DFT results

## Ta$_{4}$Fe$_{3}$CoSi$_{4}$ [Pm, monoclinic]
r²SCAN+rVV10 results
cell volume per atom: 13.3 Å³/atom

## Ag$_{2}$MoO$_{5}$ [P$\bar{1}$, triclinic]
r²SCANh results
cell volume per atom: 14.3 Å³/atom

## TlSe$_{2}$ [I4/mcm, tetragonal]
DFT-r2SCAN results
cell volume per atom: 28.1 Å³/atom

## Ba$_{2}$FeCu$_{3}$As$_{4}$ [P4$_{2}$/mcm, tetragonal]
DFT-r2SCAN results
cell volume per atom: 21.2 Å³/atom

## TiMnSi [Pnma, orthorhombic]
DFT-r2SCAN results
cell volume per atom: 14.2 Å³/atom

## Y$_{3}$Ga$_{2}$ [P4/mbm, tetragonal]
DFT-r2SCAN results
cell volume per atom: 25.4 Å³/atom

## KSc$_{2}$Os [P4/nmm, tetragonal]
DFT-r2SCAN results
cell volume per atom: 35.8 Å³/atom

## La$_{2}$NiCu$_{2}$ [Cmcm, orthorhombic]
DFT-r2SCAN results
cell volume per atom: 22.0 Å³/atom

## BeAl$_{2}$SiO$_{6}$ [P2$_{1}$/c, monoclinic]
r²SCAN+rVV10 results
cell volume per atom: 8.5 Å³/atom

## Cu2Ge2Te3 [R-3m]
DFT-r2SCAN results
cell volume per atom: 23.4 Å³/atom

## Ta4CN3 [Fmm2]
DFT-r2SCAN results
cell volume per atom: 10.9 Å³/atom

## LiMg$_{2}$AlTe$_{4}$ [I$\bar{4}$2m, tetragonal]
DFT-r2SCAN results
cell volume per atom: 32.1 Å³/atom

## GaAsSe [R-3m]
DFT-r2SCAN results
cell volume per atom: 26.3 Å³/atom

## NaGdGe$_{30}$Te$_{24}$Se$_{8}$ [Cm, monoclinic]
r²SCAN+rVV10 results
cell volume per atom: 26.6 Å³/atom

## AgGa15O16F16 [P2]
r²SCAN+rVV10 results
cell volume per atom: 10.7 Å³/atom

## epsilon-Ti2N [P42/mnm]
DFT-r2SCAN results
cell volume per atom: 12.3 Å³/atom
measured: volume 12.37 Å³/atom (diffraction)